First-principles data

We ran DFT (PBE) on PbHgSe2 [P3m1] and found that its formation energy is -0.3 eV per atom. We ran DFT (PBEsol) on Fe3PdN [Pm-3m] (under biaxial strain of +1.5% in the (001) plane) and found that its density is 8.556 g/cm³, its mean distance to the nearest neighbour is 2.061 Å, its shortest distance from Fe to its first shell of neighbours is 1.879 Å, its longest distance from Fe to its first shell of neighbours is 1.928 Å and its strain normal to the (001) plane is -1.082 %. When Zn6S2Se3Te [Cm] (uniaxial strain ∥ [010]: -3.6%) is calculated with PBE+D3(BJ), the electron effective mass is 0.12 electron masses. When SC16 GaAs is calculated with revPBE (remark: doubtful; without LO-TO splitting), the highest zone-center phonon is 236 cm⁻¹. Measurements on GaAs (F-43m) find a highest zone-centre phonon of 268.2 cm⁻¹ (far-infrared ellipsometry). When Hg2SSe [P-4m2] is calculated with r2SCAN meta-GGA, the lowest optical phonon at the zone centre (negative if imaginary) is 14.21 cm⁻¹. When K4SnP2 [R-3m] is calculated with DFT (PBEsol) (remark: without LO-TO splitting), the highest zone-center phonon is 285 cm⁻¹. We ran GFN1-xTB (tight binding) on 4H-SiC [P63mc] (+3% biaxial strain in the (0001) plane, other dimensions held) and found that its electron effective mass is 0.56 electron masses. In the lab, unstrained SiC (4H, P63mc) shows an electron mass of 0.36 m_e (conductivity). We ran DFT (PBEsol) on MnFe3 [Pm-3m] (under biaxial strain of +1.5% in the (001) plane) (remark: doubtful) and found that its volume is 10 Å³ per atom. We ran DFT (PBEsol) on Ti3GeO8 [P3m1] (under biaxial strain of -1% in the (11-20) plane) and found that its lattice constant a is 5.824 Å, its lattice constant c is 9.466 Å, its density is 2.032 g/cm³, its mean distance to the nearest neighbour is 1.778 Å, its shortest distance from O to its first shell of neighbours is 1.751 Å and its longest distance from O to its first shell of neighbours is 1.805 Å. We ran DFT (PBEsol) on Co6PbSb [P4/mmm] (remark: doubtful: it includes the strain energy of another functional's geometry) and found that its formation energy is 0.3 eV per atom. We ran MS2 on Ge11C [Cm] (remark: doubtful: it includes the strain energy of another functional's geometry) and found that its formation energy is 0.2 eV per atom. We ran DFT (PBEsol) on HfZr2Ti3N6 [C2/m] (under biaxial strain of -0.5% in the (001) plane) and found that its volume is 11 Å³ per atom. We ran DFT (PBEsol) on BAl3As4 [Amm2] (+1.5% biaxial strain in the (100) plane) and found that its lattice constant a is 3.814 Å, its lattice constant b is 7.864 Å, its lattice constant c is 11.18 Å, its density is 3.878 g/cm³, its mean distance to the nearest neighbour is 2.294 Å and its shortest distance from B to its first shell of neighbours is 2.170 Å. We ran DFT (PBEsol) on LaNi4Cu [P-6m2] (uniaxial strain ∥ [0001]: +1.5%) (remark: doubtful) and found that its magnetic moment is 0.1 μB per atom. When Ge2Bi2Te5 [Cm] is calculated with PET-OMat-S (machine-learned potential), the formation energy is -0.1 eV per atom. Experiment gives Ge2Bi2Te5 (P-3m1) a formation enthalpy of -210 kJ/mol (powder, 298 K, EMF of concentration cells). When PbSi5Ge6 [P3m1] is calculated with DFT (PBE), the lattice constant a is 4.015 Å, the lattice constant c is 20.17 Å, the density is 4.619 g/cm³ and the mean distance to the nearest neighbour is 2.455 Å.